DFT results

[HSE06] silicon, boron–oxygen defect pair (B_{Si}–O_{i}): net spin moment (charge -1) = 0 μB
[r2SCAN+rVV10 with HSE06 band edges] SbAsSe3 (Pnma), native selenium interstitial: transition level above valence band (+2/0) = 0.58 eV, transition level below conduction band (+2/0) = 0.35 eV, transition level above valence band (0/-2) = 0.88 eV, transition level below conduction band (0/-2) = 0.05 eV
[HSE06] baddeleyite-type hafnium oxide, lutetium–nitrogen defect pair (Lu_{Hf}–N_{O}) (remark: the host may rearrange around Lu_Hf–N_O(+1)): transition level above valence band (+1/-2) = 2.05 eV, transition level below conduction band (+1/-2) = 3.64 eV
[HSE06] zirconia (Pca21), niobium dopant on a zirconium site: zero phonon line (hole capture at charge 0) = 3.69 eV, relaxation energy (hole capture at charge 0) = 0.92 eV, mean phonon energy (hole capture at charge 0) = 75 meV, lower bound on the Huang Rhys factor (hole capture at charge 0) = 12.2, classical barrier to nonradiative capture (hole capture at charge 0) = 2.10 eV, emission peak if radiative (hole capture at charge 0) = 2.77 eV
[r2SCAN with HSE06 band edges] KSi2P3 (C2/c), native silicon interstitial, growth conditions most conducive to defect formation (remark: further charges may be stable): formation energy with Fermi level in mid gap = 2.46 eV
[HSE06] zinc azide (011) surface (P21/c), top layer N (out of 3 N), then N, N, 2 N (out of 3 N) and N, from the bulk band edges: ionization potential = 7.92 eV
[r2SCAN+rVV10 with HSE06 band edges] K2GeAs2 (Ibam), nickel dopant on a germanium site: emission width at 300 K (hole capture at charge -1) = 0.29 eV
[HSE06] CaMg2Bi2 (0001) surface (P-3m1), top layer Mg, then Bi, from the bulk band edges: electron affinity = 2.60 eV
[r2SCAN] titanium nitride, dilute As impurity (remark: it replaces N): heat of solution at saturation = 4.31 eV, change of volume = 14.6 Å³ per solute atom
[r2SCAN+rVV10] Lu(OH)2Br (P21/m): exfoliation energy = 40.2 meV/Å², exfoliation energy = 74 meV/atom, layer ionisation energy = 6.82 eV, layer electron affinity = 2.90 eV, layer thickness between outermost nuclei = 5.61 Å
[r2SCAN with HSE06 band edges] spinel zinc indate: p type limit above valence band = 2.05 eV, n type limit below conduction band = -0.92 eV
[r2SCAN] FeNiMnAl (I4/mmm), random alloy: mixing energy = 10.1 meV/atom, interaction parameter = 0.081 eV per shared site, net spin moment = 1.59 μB/atom, density = 6.62 g/cm³, volume above Vegard's law = -0.8 %
[r2SCAN] mohite (dicopper tin trisulfide), (001)-oriented surface, top layer 2 S, then S: work function = 6.07 eV
[HSE06] IGZO (P2/m), silicon–vacancy defect pair (Si_{Ga}–V_{O}), ordered arrangement of the alloy atoms: binding energy (positive if they attract) (Fermi level at the valence band's top) = -0.23 eV, binding energy (positive if they attract) (Fermi level at mid-gap) = -0.23 eV, binding energy (positive if they attract) (Fermi level at the conduction band's bottom) = 0.32 eV, binding energy (positive if they attract) (between neutral defects) = 0.32 eV
[r2SCAN] YCo2B2 (I4/mmm), (001) surface, ending in half a plane of Y over B: work function = 2.17 eV
[r2SCAN] Y2Ru2In (001) surface (Immm), top layer Y, then Ru2In: outer atoms move out from slab middle (Y) = -0.18 Å
[r2SCAN with HSE06 band edges] Zn2SiO4 (I-42d), Zn on Si's site (remark: further charges may be stable): transition level above valence band (-1/-2) = 2.88 eV, transition level below conduction band (-1/-2) = 1.86 eV
[r2SCAN] Ag2B2Se3S (001) surface (C2), top layer Se, then B and, on the other side, top layer Ag, then Se: mean surface energy = 0.32 J/m², mean tensile surface stress averaged over directions = 0.6 N/m
[r2SCAN] Rb4B9S9 (P-1): volume = 22.6 Å³/atom [observed: volume 22.12 Å³/atom (diffraction)]
[r2SCAN] hexagonal lanthanum oxide (P-3m1), germanium–zirconium defect pair (Ge_{La}–Zr_{La}) (remark: Ge_La–Zr_La(0) has rearranged away from the named sites; the host may rearrange around Ge_La–Zr_La(0)): transition level above valence band (+2/0) = 2.50 eV, transition level above valence band (0/-2) = 3.65 eV
[r2SCAN with HSE06 band edges] BaZn2(AsO4)2 (P21/c), lithium dopant on a zinc site, 4e site at (0.43, 0.08, 0.72), most favorable growth conditions for the defect (remark: further charges may be stable): formation energy with Fermi level in mid gap = 0.80 eV
[r2SCAN] Sr3Ti2O5F4 (I4/mmm), (001) surface, ending in F over Sr and, on the other side, ending in TiO2 over SrO: mean surface energy = 0.91 J/m², filled surface states above valence top = 0.45 eV, mean tensile surface stress averaged over directions = 2.5 N/m
[r2SCAN+U] Sr4MnTiO8 (Cmmm), neutral titanium-site vacancy, under titanium-rich conditions: change of net moment = 2 μB
[r2SCAN+rVV10] RbAg3Te2 (010) surface (C2/m), top layer RbAg3Te2, then RbAg3Te2: tensile surface stress averaged over directions = 0.0 N/m